Computed values

compound	symmetry	system	method	remark	result	expt.
orthorhombic SnCN2H5Cl3	Amm2	-	HSE06@PBE	-	computed band gap 2.3 eV	-
trigonal Nb4S3Se4Te	P3m1	-	LDA	-	computed band gap 0.0 eV	-
hexagonal TlGaSSe	P-6m2	-	HSE	-	computed band gap 0.6 eV	-
In2NAs	P3m1	-0.5% biaxial strain in the (0001) plane	GGA-PBEsol	-	strain normal to the (0001) plane 0.338 %	-
tetragonal KMgP	P4/nmm	-3% biaxial strain in the (110) plane	HSE06@PBE	-	computed band gap 2.8 eV	-
monoclinic HfW3O8	C2/m	-	GGA-PBE	-	volume 12 Å³ per atom	-
boron monophosphide	-	2D sheet	HSE06@PBE	-	computed band gap 1.4 eV	-
rhombohedral MgCd2HgO4	R3m	-	CHGNet 0.3.0 (machine-learned potential)	-	volume 16 Å³ per atom	-
monoclinic Mg2GeO2S2	Cm	-1.2% biaxial strain in the (001) plane	GGA-PBEsol	-	hole mass (harmonic mean over directions) 0.547 m_e; energy relative to the unstrained cell 2.323 meV/atom; mean in-plane stress, positive in tension -1.913 GPa	-
tetragonal ZrTiS4	P-4m2	-	MACE-MPA-0 (machine-learned potential)	-	formation energy -1.1 eV per atom	-
tetragonal BaFeCoAs2	I-4m2	+2.4% biaxial strain in the (100) plane, other dimensions held	GGA-PBE	-	mean distance to the nearest neighbour 2.561 Å; shortest distance from As to its first shell of neighbours 2.332 Å; longest distance from As to its first shell of neighbours 2.355 Å	-
Hf2Zr2C3N	R-3m	-	GGA-PBE	-	density of states within about 0.2 eV of the Fermi level 0.169 states/eV per atom	-
orthorhombic PbSi3C2Ge2	Cmm2	-	PET-OMAD-S (machine-learned potential)	-	shear modulus (Hill average) 46.62 GPa; Young's modulus (Hill average) 119.3 GPa; Poisson's ratio (Hill average) 0.280; longitudinal speed of sound in a polycrystal 5.187 km/s; transverse speed of sound in a polycrystal 2.868 km/s; elastic Debye temperature 370.9 K	-
tetragonal ZrNbCN	P4/mmm	-	WC	-	computed band gap 0.0 eV	-
rhombohedral TiMoN2	R-3m	-	SevenNet-0 (machine-learned potential)	-	shear modulus (Hill average) 92.32 GPa; Young's modulus (Hill average) 258.6 GPa; elastic constant C11 547.5 GPa; elastic constant C12 343.1 GPa; elastic constant C13 393.7 GPa; elastic constant C33 542.7 GPa	-
trigonal Ge2As2Te5	P-3m1	-2.4% biaxial strain in the (0001) plane	rev-vdW-DF2	-	volume 27 Å³ per atom	-
tetragonal CoFeSe2	P-4m2	on the lattice of MnFeSe2	rev-vdW-DF2	doubtful	mean distance to the nearest neighbour 2.292 Å; mean distance from the Co site to its 8 nearest neighbours 2.398 Å	-
TiB2	P6/mmm	on the lattice of HfB2	rev-vdW-DF2	-	density of states within about 0.2 eV of the Fermi level 0.156 states/eV per atom; mean Fermi velocity 4.217 10⁵ m/s	-
orthorhombic HfWCN	Pmn21	-	LDA	-	density 14.87 g/cm³; mean distance to the nearest neighbour 2.171 Å; lattice constant a 2.930 Å; lattice constant b 5.715 Å; lattice constant c 5.179 Å; mean distance from the Hf site to its 6 nearest neighbours 2.245 Å	-
tetragonal NaMgAs	P4/nmm	-	GGA-PBEsol	-	volume 23 Å³ per atom	volume 23.18 Å³/atom (diffraction)
SbAlO3	P4mm	at 0.5 GPa	LDA	-	hole mass (harmonic mean over directions) 0.412 m_e	-
rhombohedral Fe2Ni5	R-3m	-0.75% biaxial strain in the (11-20) plane	GGA-PBEsol	-	magnetic moment 1.1 μB per atom	-
orthorhombic Hf2ZrSnO8	Amm2	-	LDA	-	electron effective mass 0.63 electron masses	-
Sn2Ge5Si	P3m1	+1.5% uniaxial strain along [0001]	LAK	-	computed band gap 0.0 eV	-